DFT results

low quartz (silica) was studied in revPBE (remark: doubtful: it includes the strain energy of another functional's geometry), where its energy relative to the rutile phase equals -225.2 meV atom⁻¹. rock-salt scandium nitride in Fm-3m was studied in PBEsol, where its V/N equals 11.1 Å^3/atom. Experiment gives ScN (Fm-3m) a volume of 11.46 Å³/atom (diffraction). ordered In0.5Sc0.5N in P3m1 (on the lattice of InAlN2) was studied in PBE, where its calculated direct gap Eg,dir equals 1.875 eV. ZnS (zinc sulfide) in F-43m (on the lattice of ZnSe) was studied in PBEsol, where its directionally averaged hole effective mass (harmonic mean) equals 0.320 m0. As measured, unstrained ZnS (zincblende, F-43m) has a hole mass of 0.59 m_e (300 K). Within r²SCAN, AlB2-type ScB2 in P6/mmm (+1.6% biaxial strain in the (10-10) plane) is found to have a λep of 0.335 and a mean free path le of conduction electrons at 300 K of 12.14 nm. Within PBEsol, perovskite-type LuRh3B is found to have a λep of 0.254 and a mean free path le of conduction electrons at 300 K of 6.833 nm. Within PBEsol, laurite (ruthenium disulfide) is found to have a Poisson's ratio (Voigt–Reuss–Hill average) of 0.226, a vL (polycrystal) of 7.691 km/s, an isotropic aggregate VS of 4.577 km/s and a Debye temperature (elastic) of 619.0 K. Within CHGNet 0.3.0 (machine-learned potential), delafossite silver indium oxide (+1% biaxial strain in the (0001) plane) is found to have a strain energy per atom of 1.529 meV atom⁻¹ and an average in-plane stress (σxx + σyy)/2 (tensile > 0) of 1.625 GPa. Within PBEsol, A-lanthanum oxide (-3.6% uniaxial strain along [0001]) is found to have a CBM effective mass of 1.16 m0. Within PBE, Hf3TaC4 in Pm-3m is found to have a formation energy referenced to the Fm-3m phases of TaC and HfC of -19.48 meV atom⁻¹. Within PBEsol, GaInP2 in P3m1 is found to have a V/N of 22.7 Å^3/atom. Within PBEsol, MgZn2SSe2 in I-4m2 is found to have a V/N of 22.4 Å^3/atom.